DFT results

compound, space group, case, theory, remark, result, expt.
orthorhombic Ag2ZrSeTe2, Cmc2_1, -, r2SCAN, -, density 6.713 g/cm³; mean distance to the nearest neighbour 2.697 Å; lattice constant a 13.65 Å; lattice constant b 6.887 Å; lattice constant c 6.748 Å; mean distance from the Zr site to its 4 nearest neighbours 2.755 Å, -
tetragonal BaZnBiF, P4/nmm, -, PET-MAD-S 1.6 (machine-learned potential), -, formation energy -1.93 eV/atom, -
GeN3Cl, P21/m, on the lattice of PbN3Cl, PBEsol, -, lowest optical phonon at the zone centre (negative if imaginary) -138.2 cm⁻¹; mean electronic relative permittivity 4.818; long-wavelength refractive index (mean over directions) 2.195, -
hexagonal TaPtSi, P6_3mc, -, r2SCAN, -, volume 15.4 Å³/atom, -
monoclinic ordered NaInTe0.5Se1.5, C2, -, PBEsol+D3(BJ), -, hole mass (harmonic mean over directions) 0.460 m_e, -
monoclinic ordered ZnS0.4Se0.2Te0.4, Cm, ε_biax = -2% in the (001) plane, PBEsol, without LO-TO splitting, highest zone-center phonon 314 cm-1, -
monoclinic bismuth(III) telluride, C2/m, -, GFN1-xTB (tight binding), -, volume 30.2 Å³/atom, Bi2Te3 (R-3m): volume = 33.95 Å³/atom (diffraction)
tetragonal ordered W0.5Mo0.5Pt2, P4/mmm, -, HSE06, -, elastic constant C33 442.7 GPa; elastic constant C44 117.0 GPa; Poisson's ratio (Hill average) 0.305; longitudinal speed of sound in a polycrystal 4.839 km/s; transverse speed of sound in a polycrystal 2.562 km/s; elastic Debye temperature 345.0 K, -
orthorhombic PdAuAgIn, Pmmm, lattice parameters set to PdAuCuIn values, WC, -, density of states within about 0.2 eV of the Fermi level 0.384 states/eV per atom; mean Fermi velocity 7.581 10⁵ m/s, -
L21 ZrRu2Sn, -, +1% biaxial (001) strain at constant perpendicular cell length, PBEsol, -, calculated band gap 0.00 eV, -
tetragonal NbPt6Ga, P4/mmm, -, r2SCAN, -, volume 15.3 Å³/atom, -
trigonal Fe3AlNi2, P3m1, -, PBEsol, doubtful, calculated band gap 0.00 eV, -
tetragonal SrPdZnAl2, I4mm, -, PBEsol, -, volume 20.0 Å³/atom, -
monoclinic Sc2AgF8, C2/m, -, HSE06, without LO-TO splitting, highest zone-center phonon 532 cm-1, -
orthorhombic LaO2, Amm2, -, PBEsol, -, calculated band gap 2.30 eV, -
hexagonal Ti3Ni2Zn3, P-62m, -, r2SCAN+rVV10, -, formation energy -0.31 eV/atom, -
monoclinic SrZn2Cl2F4, Cm, -, r2SCAN, -, formation energy -2.65 eV/atom, -
rhombohedral Ca2BN2H, R-3m, -, PET-MAD-S 1.6 (machine-learned potential), -, formation energy -1.14 eV/atom, -
tetragonal ordered Si0.1Ge0.9, I-4m2, uniaxial strain ∥ [110]: +0.8%, LDA, -, "energy relative to the unstrained cell 0.470 meV/atom; uniaxial stress, positive in tension 0.876 GPa", -
monoclinic Cu2CdSiS2Te2, C2, uniaxial strain ∥ [001]: -1%, r2SCAN+D3(BJ)-ATM, -, "energy relative to the unstrained cell 0.346 meV/atom; uniaxial stress, positive in tension -0.479 GPa", -
Sn2GeSiO8, Imm2, -, PET-MAD-S 1.6 (machine-learned potential), without LO-TO splitting, highest zone-center phonon 858 cm-1, -
TaPtAl, F-43m, -, PET-MAD-S 1.6 (machine-learned potential), -, bulk modulus 172 GPa, -
rhombohedral La2AsBi, R-3m, -, r2SCAN, -, lattice constant a 4.529 Å; lattice constant c 22.41 Å; density 7.029 g/cm³; mean distance to the nearest neighbour 3.175 Å, -
trigonal K2NaTa3O9, P-3m1, -, r2SCAN, without LO-TO splitting, highest zone-center phonon 928 cm-1, -
tetragonal In2GaAsP2, I-4m2, -, r2SCAN, -, volume 24.7 Å³/atom, -
triclinic ordered Mg0.5Cd0.5SnPAs, P1, -, PET-OMat-S (machine-learned potential), -, volume 27.4 Å³/atom, -
D03-ordered triiron aluminide, -, ε_biax = +1.2% in the (111) plane, HSE06, -, magnetic moment 2.07 μB/atom, unstrained Fe3Al (Fm-3m): saturation moment per atom = 1.3 μB
monoclinic ordered Ga0.5Al0.5P, C2/m, at 0.5 GPa, r2SCAN, -, lattice constant a 13.07 Å; lattice constant b 3.845 Å; lattice constant c 6.657 Å; density 3.197 g/cm³; mean distance to the nearest neighbour 2.296 Å; shortest distance from Ga to its first shell of neighbours 2.384 Å, -
orthorhombic Al5As3Se3, Pmm2, -, LDA, -, volume 23.3 Å³/atom, -
tetragonal TiAu2Zn, P4/mmm, lattice parameters set to ScAu2Zn values, OFR2, -, density of states within about 0.2 eV of the Fermi level 0.617 states/eV per atom; mean Fermi velocity 4.814 10⁵ m/s; spin polarisation near the Fermi level 25.46 %; largest spin moment on one atom 0.751 μB, -
rhombohedral Ti2CrN, R-3m, lattice parameters set to Zr2CrN values, r2SCAN-L, -, density of states within about 0.2 eV of the Fermi level 1.040 states/eV per atom; mean Fermi velocity 1.848 10⁵ m/s; spin polarisation near the Fermi level -3.59 %; largest spin moment on one atom 3.901 μB, -
CsBrI2, R-3m, -, TPSS, -, formation energy -0.92 eV/atom, -